Computed values

At the PBE level, MnSe (manganese selenide) (space group P63/mmc) shows a maximum local moment m_max of 4.04 μB, a volume magnetization μ_0M of 0.00 T, a modulus of the electron spin polarization P(E_F) of 15 % and an energy change from FM to the most stable non-FM ordering of -237 meV per magnetic atom.
At the r2SCAN+U level, Mg2VO4 (space group P4122) (remark: the magnetic order is undecided) shows a maximum local moment m_max of 0.80 μB, a volume magnetization μ_0M of 0.16 T and an energy change from FM to the most stable non-FM ordering of 0.0 meV per magnetic atom.
At the r2SCAN level, B2 MnNi (space group Pm-3m) shows a maximum local moment m_max of 3.78 μB, a volume magnetization μ_0M of 2.25 T, a modulus of the electron spin polarization P(E_F) of 39 % and an energy change from FM to the most stable non-FM ordering of 125 meV per magnetic atom.
At the r2SCAN+U+rVV10 level, double perovskite Ba2MnMoO6 shows a maximum local moment m_max of 4.19 μB, a volume magnetization μ_0M of 0.00 T and an energy change from FM to the most stable non-FM ordering of -13 meV per magnetic atom. As measured, it has an ordered moment of 3.87 μB (for Mn, in a non-collinear model, at 1.5 K, by neutron diffraction, on a powder).
According to r2SCAN+U, La2NiScO6 (space group C2/m) has a maximum local moment m_max of 0.96 μB, a volume magnetization μ_0M of 0.00 T and an energy change from FM to the most stable non-FM ordering of -1 meV per magnetic atom.
At the r2SCAN level, Na3WCl6 (space group P-31c) shows a maximum local moment m_max of 1.83 μB, a volume magnetization μ_0M of 0.00 T and an energy change from FM to the most stable non-FM ordering of -1 meV per magnetic atom.
According to r2SCAN+rVV10, Sr2EuBiO3 (space group C2) has a maximum local moment m_max of 6.09 μB, a volume magnetization μ_0M of 0.36 T, a modulus of the electron spin polarization P(E_F) of 100 % and an energy change from FM to the most stable non-FM ordering of 9 meV per magnetic atom.
According to r2SCAN+D4, CuCl2 (space group C2/c) has a maximum local moment m_max of 0.57 μB, a volume magnetization μ_0M of 0.00 T and an energy change from FM to the most stable non-FM ordering of -2 meV per magnetic atom. Experimentally, CuCl2 (monoclinic layered, C2/m) has an ordered moment of 0.5 μB (for Cu, 2 K, neutron powder diffraction).